DFT results

EuBe3Al2O7 in P3m1 by DFT-r2SCAN => average volume per atom 9.4 Å³/atom
TiFe6Co3 in Cmmm by DFT-PBE => mass density 7.86 g/cm³, E_hull (compound itself excluded from the hull) 27 meV/atom, atomisation energy per atom 5.09 eV per atom, total density of states (TDOS) at E_F 0.49 per eV per atom
Sr4Fe2Ga2O11 in Cmmm by r²SCAN+U => E_form -2.42 eV per atom
NiIr5Si2 in Fmm2 by DFT-r2SCAN => E_form -0.37 eV per atom
potassium magnesium carbonate (K2Mg(CO3)2) in R-3m, ISPIN = 1 by DFT-r2SCAN => compression modulus 64 GPa [experiment: K2Mg(CO3)2 (R-3m): bulk modulus = 57 GPa (single crystal, synchrotron single-crystal XRD in a diamond-anvil cell)]
Rb2AgCuF6 in P4/mbm by DFT-r2SCAN => E_form -2.23 eV per atom
BrCl in P-1 by r²SCAN+rVV10 => average volume per atom 29.0 Å³/atom
CdInI3 in Cmcm by DFT-r2SCAN => calculated energy band gap 2.10 eV
Tl4BaSnTe4 in R-3m by r²SCAN+rVV10 => E_form -0.64 eV per atom
PbInHfF7 in Cm by DFT-HSE06 => calculated min. direct gap 4.41 eV, mass density 6.07 g/cm³, E_hull (compound itself excluded from the hull) 49 meV/atom
Ni6MnO7 in R-3 by r²SCAN+U => net magnetic moment μ 0.00 μ_B/atom
Na2FeO3 in C2/c by DFT-r2SCAN => max. atomic moment 2.91 μ_B, saturation magnetization 0.00 T, FM stabilisation energy against the most favourable competing order -92 meV per magnetic atom
Hf11Ge5O32 in P-4 by DFT-r2SCAN => average volume per atom 10.7 Å³/atom
Li2CoMnO4 in P2/m by r²SCAN+U => mass density 4.54 g/cm³, E_hull (compound itself excluded from the hull) 37 meV/atom
CoSbS3 in Pnma by r²SCAN+rVV10 => E_form -0.40 eV per atom
ThPtSn in F-43m by DFT-r2SCAN => average volume per atom 26.2 Å³/atom
chalcopyrite lithium indium telluride in I-42d by r²SCAN+rVV10 => elastic shear modulus 11.5 GPa, Young's modulus (Y) 30 GPa
B3O4Cl in I41 by DFT-PBE => mass density 1.12 g/cm³, atomisation energy per atom 6.21 eV per atom
Li2CdSb in Fm-3m by DFT-r2SCAN => net magnetic moment μ 0.00 μ_B/atom
CeMg8C in P4/nmm by DFT-r2SCAN => mass density 2.65 g/cm³, E_hull (compound itself excluded from the hull) 46 meV/atom, atomisation energy per atom 2.56 eV per atom, total density of states (TDOS) at E_F 0.42 per eV per atom
Be3Ga2B2S9 in P1 by DFT-r2SCAN => mass density 2.98 g/cm³, E_hull (compound itself excluded from the hull) 26 meV/atom, atomisation energy per atom 4.35 eV per atom
Rb3Cu3Co2S6 in C2 by DFT-r2SCAN => E_form -0.76 eV per atom
Ac2NiMnO6 in Fm-3m by r²SCAN+U => m_e* 0.73 m_e
FeRhIr in Cmcm by DFT-r2SCAN => average volume per atom 13.5 Å³/atom